Computed values

When SnGePAs (space group R3m, rhombohedral) (constrained to the ZnGePAs lattice) is calculated with DFT (LDA), the computed energy gap is 0.0 eV. We ran DFT-HSE06 on Au2InSn (space group Pm, monoclinic) and found that its computed energy gap is 0.0 eV. We ran DFT-PBEsol on Tl3VSe4 (space group I-43m, cubic) (biaxially strained by +1.5% in the (111) plane) and found that its computed energy gap is 1.5 eV. When In2PbCl6 (space group R3, rhombohedral) (constrained to the In2PbBr6 lattice) is calculated with DD-r2SCANH+SOC, the computed energy gap is 4.8 eV. We ran DFT-HSE06 on BiSbSe3 (space group P21/m, monoclinic) and found that its computed energy gap is 1.0 eV. We ran DFT (LDA) on strontium aluminate (space group C2, monoclinic) and found that its computed energy gap is 4.1 eV. In the lab, SrAl2O4 (P21) shows an optical gap of 6.5 eV (onset of fundamental absorption in VUV spectra). When Mg3Hf3NiPd5 (space group Cmm2) (at 16 GPa) is calculated with DFT-HSE06, the computed energy gap is 0.0 eV. When Ga6NP4As (space group R3, rhombohedral) is calculated with LDA (VWN), the computed energy gap is 0.2 eV. We ran PBE0 on In5AlP4Sb2 (space group P3m1, trigonal) ([1-100] axis strained uniaxially by -0.75%) (remark: doubtful) and found that its computed energy gap is 0.4 eV. When Mg2Cd3S5 (space group Imm2, orthorhombic) (biaxially strained by -1% in the (100) plane) is calculated with DFT (LDA), the computed energy gap is 1.8 eV. When gallium nitride ([11-20] axis strained uniaxially by +2.4%) is calculated with rMS-RPBEl, the computed energy gap is 1.8 eV. Measurements on unstrained GaN (P63mc) find a band gap of 3.45 eV (298 K, direct). When cadmium cyanamide (space group R-3m, rhombohedral) is calculated with LAK, the computed energy gap is 2.8 eV. When Cd3HgSn4S4 (space group Cm, monoclinic) ([001] axis strained uniaxially by -1%) is calculated with DFT-HSE06, the computed energy gap is 0.0 eV. When Cu2CdGeSe3Te (space group Cm, monoclinic) is calculated with DFT-HSE06, the computed energy gap is 0.8 eV. When CaInO2Br (space group C2/m) is calculated with DFT-HSE06, the computed energy gap is 4.0 eV. When K2OsO2BrCl3 (space group Fmm2, orthorhombic) is calculated with DFT-HSE06, the computed energy gap is 3.4 eV. When KTl2NbSe4 (space group I-42m) is calculated with DD-RSH-CAM, the computed energy gap is 2.9 eV. When Zr2TaNbO8F2 (space group P2, monoclinic) (biaxially strained by +0.75% in the (001) plane) is calculated with DFT-HSE06, the computed energy gap is 4.9 eV. We ran PBEsol0 on cubic sodium tantalate (space group Pm-3m, cubic) and found that its computed energy gap is 4.3 eV. As measured, NaTaO3 (orthorhombic perovskite, Pnma) has a band gap of 4.0 eV. We ran LAK on tetragonal Fe2B (space group I4/mcm) (at 8 GPa) and found that its computed energy gap is 0.0 eV. Measurements on Fe2B (I4/mcm) at ambient pressure find a band gap of 0 eV (a metal, no gap). We ran N12-SX on Ba4Ra2As3I3 (space group P-1, triclinic) and found that its computed energy gap is 1.9 eV. We ran DFT (LDA) on Mg5CdZn4Sn2 (space group I4/mmm, tetragonal) (biaxially strained by +0.8% in the (001) plane) and found that its computed energy gap is 0.0 eV. When La4Ni3PtBi4 (space group P-43m, cubic) is calculated with DFT-HSE06, the computed energy gap is 0.3 eV. We ran DFT-HSE06 on RbCsZn2P2 (space group P-3m1, trigonal) and found that its computed energy gap is 1.3 eV.